{"formula": "Ta2MoCN2", "sg": "Pm, no. 6", "xc": "AM05", "density of states within about 0.2 eV of the Fermi level [states/eV per atom]": 0.186}
{"formula": "WPtAg", "sg": "P4/nmm, no. 129", "xc": "optB88-vdW", "formation energy [eV per atom]": -0.12}
{"formula": "Hf5FeS6", "sg": "P-31m, no. 162", "xc": "AM05+SOC", "remark": "not the ground state; doubtful: it includes the strain energy of another functional's geometry", "energy of mixing from HfS and FeS in the P63/mmc structure [meV/atom]": 54.83}
{"formula": "zinc-blende GaN", "xc": "DFT-PBEsol", "mean lattice thermal conductivity at 300 K [W/(m K)]": 206.8, "mean lattice thermal conductivity at 300 K with a single isotope of each element [W/(m K)]": 288.1, "measured": "GaN (P63mc): thermal conductivity = 195 W/(m K) (300 K, handbook value)"}